C<sub>30</sub>H<sub>16</sub>N<sub>9</sub> (No. 2) was studied in BEEF-vdW, where its average volume per atom equals 12.5 Å³/atom. Experimentally, it has a volume of 11.43 Å³/atom (100 K, diffraction).

Rb4AuI2Cl (P-1) was studied in DFT (PBEsol), where its average volume per atom equals 43.5 Å³/atom.

Within rev-vdW-DF2, AgAl<sub>2</sub>AuO<sub>4</sub> (No. 5) is found to have an average volume per atom of 16.5 Å³/atom.

Within MS1, Ni<sub>2</sub>Si<sub>2</sub>Zr (No. 139) is found to have an average volume per atom of 13.5 Å³/atom. In the lab, Ni2Si2Zr (I4/mmm) shows a volume of 13.61 Å³/atom (diffraction).

CdGeN<sub>2</sub> (cadmium germanium nitride) (No. 166) was studied in r2SCAN meta-GGA, where its average volume per atom equals 16.4 Å³/atom.

Ge<sub>3</sub>Y<sub>4</sub> (No. 220) (P = 1.5 GPa) was studied in PET-MAD-S 1.6 (machine-learned potential), where its average volume per atom equals 24.3 Å³/atom.

Within PET-OMat-S (machine-learned potential), NpAs<sub>2</sub> (neptunium diarsenide) (No. 129) is found to have an average volume per atom of 21.1 Å³/atom. Measurements on it find a volume of 20.95 Å³/atom (diffraction).

Within PET-OMat-S (machine-learned potential), AgAlGaLiS<sub>4</sub> (No. 82) is found to have an average volume per atom of 21.1 Å³/atom.

Within SevenNet-0+D3(BJ) (machine-learned potential), Ga4Al4Te3SeS4 (P3m1) (-4.5% uniaxial strain along [11-20]) is found to have an average volume per atom of 23.8 Å³/atom.

Nb<sub>4</sub>Ta (No. 87) was studied in DFT (PBEsol), where its average volume per atom equals 17.5 Å³/atom.

D03 Cu<sub>3</sub>Sn (P = 16 GPa) was studied in DFT (PBEsol), where its average volume per atom equals 12.6 Å³/atom. Experiment gives Cu3Sn (Cmcm) at ambient pressure a volume of 14.27 Å³/atom (293 K, diffraction).

NbNiSi (P4/nmm) was studied in SevenNet-0 (machine-learned potential), where its average volume per atom equals 13.8 Å³/atom.

Within DFT (PBEsol), TiAuNiGa (F-43m) is found to have an average volume per atom of 14.4 Å³/atom.

Within r2SCAN meta-GGA, C<sub>5</sub>Si<sub>2</sub>TiV<sub>2</sub> (No. 156) is found to have an average volume per atom of 11.3 Å³/atom.

Within PET-MAD-S 1.6 (machine-learned potential), O<sub>7</sub>PbTi<sub>3</sub> (No. 11) is found to have an average volume per atom of 12.1 Å³/atom.

tetragonal Al5RhRu5Nb (I-4m2) was studied in SevenNet-l3i5 (machine-learned potential), where its average volume per atom equals 14.1 Å³/atom.